compound	symmetry	case	measured	functional	remark	result
WMoC	Pnc2	-	-	PBEsol	-	electronic density of states near the Fermi level (within about 0.4 eV) 0.521 states/eV per atom
AlBAsSb	R3m	-	-	LDA	-	theoretical density 5.175 g/cc; mean nearest-neighbour distance 2.220 Å; cell length a 3.255 Å; c 24.60 Å; mean distance between the Al site and its first-shell neighbors 2.570 Å
tetragonal RuZrSr2O6	I4/m	+1% biaxial strain in the (001) plane	-	PBEsol	-	volume per atom 13.0 Å^3/atom
boron nitride	-	sheet	-	r2SCAN	-	frequency of the lowest Γ-point optical mode (negative values denote imaginary frequencies) 828.7 1/cm
tetragonal lithium orthothiophosphate	I-42m	-	-	PBE	without LO-TO splitting	top zone-centre optical mode 518 1/cm
rhombohedral Sn2AuCu2Ag3	R3m	-	-	PBEsol	-	volume per atom 17.0 Å^3/atom
cubic ordered CsI0.75Br0.25	Im-3m	-	-	PBE	-	volume per atom 49.0 Å^3/atom
Nb3W3C5	Cm	+1.6% biaxial strain in the (001) plane	-	PBE	-	calculated band gap Eg 0.00 eV
cubic BiHgEu2	Fm-3m	-	-	PBE	-	magnetization M 3.70 μB per atom
rhombohedral ordered Ta0.5Nb0.5C	R-3m	-	-	PBE	-	heat of formation -0.64 eV per atom
orthorhombic Ti2SrCaO6	Amm2	-	-	PBE	doubtful: it includes the strain energy of another functional's geometry	heat of formation -3.10 eV per atom
trigonal Hg2AsBr	P3m1	-	-	r2SCAN	-	electronic density of states near the Fermi level (within about 0.2 eV) 0.133 states/eV per atom
orthorhombic SnCoCuAg	Pmm2	-	-	PET-OMat-S (machine-learned potential)	without LO-TO splitting	top zone-centre optical mode 227 1/cm
SnBiSbSe4	R3m	-	-	rev-vdW-DF2	-	cell length a 4.140 Å; c 39.59 Å; theoretical density 6.488 g/cc; mean nearest-neighbour distance 2.871 Å
InSbSeTe2	-	sheet	-	revPBE	doubtful	directionally averaged hole effective mass (harmonic mean) 0.428 m0
hexagonal PdRuMn6	P-6m2	+1.5% biaxial strain in the (0001) plane	-	MACE-MPA-0 (machine-learned potential)	-	strain energy Es 4.008 meV atom⁻¹; ⟨σ∥⟩ (tension positive) 3.276 GPa
tetragonal ordered Ta0.5Nb0.5N	P4/mmm	-	-	LDA	doubtful	electronic density of states near the Fermi level (within about 0.2 eV) 0.457 states/eV per atom
orthorhombic PbAgPt	Imma	+0.75% shear strain between [010] and [100]	-	PET-OMat-S (machine-learned potential)	-	strain energy Es 0.056 meV atom⁻¹; σ_shear 0.112 GPa
tetragonal ordered Hf0.5Zr0.5O2	P-4m2	+1% uniaxial strain along [001]	Hf0.5Zr0.5O2 (alloy, mixed orthorhombic/tetragonal): static permittivity 36 (298 K, 10 nm ALD film, oxygen-rich (10 s ozone dose), 1 kHz, zero bias, small-signal capacitance)	PBE	-	static dielectric constant 175.6
θ-Al2O3	C2/m	+1.5% uniaxial strain along [010]	unstrained Al2O3 (C2/m): volume 9.37 Å³/atom (diffraction)	rigid-ion Morse (force field)	-	volume per atom 9.0 Å^3/atom
hexagonal ReTaSe4	P-6m2	-	-	PBE+D3(BJ)	-	electronic density of states near the Fermi level (within about 0.2 eV) 0.775 states/eV per atom
Al4NP2As	Amm2	at 8 GPa	-	PBEsol	-	cell length a 3.570 Å; unit-cell parameter b 7.326 Å; c 10.23 Å; theoretical density 3.214 g/cc; mean nearest-neighbour distance 2.108 Å
indium oxychloride	-	sheet	-	HSE06	-	ionization potential (IP) 8.73 eV
trigonal Pb2Cu5O6	P-31m	-	-	LDA	-	electronic density of states near the Fermi level (within about 0.4 eV) 0.421 states/eV per atom